First-principles data

| compound | space group | measured | theory | result |
|---|---|---|---|---|
| PtTe | P6₃/mmc | PtTe (R-3m): band gap 0 eV (a metal, no gap) | r2SCAN | computed band gap 0.00 eV |
| BaO2 | Immm | - | DD-RSH-CAM | computed smallest direct gap 5.905 eV |